Simulation summary

At the r²SCAN level, Zr2Se3 (R-3c, No. 167) shows a bulk modulus B0 of 79 GPa.
At the strained cells' levels (r2SCAN, without spin-orbit coupling) level, Cu2AgSnP7 (P-1, No. 2) shows a deformation potential constant E1 for electrons of 2.2 eV.
According to r2SCAN+U+rVV10, Cu(BF4)F (P4/n, No. 85) (remark: without LO-TO splitting) has a top zone-centre optical mode of 1080 cm⁻¹.
At the r²SCAN level, zircon-type ZrSiO4 shows a ρ of 4.63 g/cm3, a decomposition energy (negative if stable) of -40 meV atom⁻¹ and an E_coh of 7.04 eV atom⁻¹. In the lab, it shows a density of 4.6 g/cm³ (zircon, 298 K).
At the the bands' velocities (r2SCAN, with PBEsol's spin-orbit correction) level, LuScPd4Ag4 (Amm2) (spin-orbit: if heavy) shows a r2SCAN plasma energy including any spin-orbit correction of 3.77 eV.
According to r²SCAN, zircon-type scandium orthophosphate has an average volume per atom of 10 Å3/atom. In the lab, it shows a volume of 10.43 Å³/atom (diffraction).
According to r²SCAN, the (1 0 1) surface plane of LiBa2C3F (P4/mbm, No. 127) has a specific surface energy of 0.6 J/m².
At the r²SCAN level, the (3 1 0) surface plane of Sc3SnB (Pm-3m, No. 221) shows a specific surface energy of 1.7 J/m².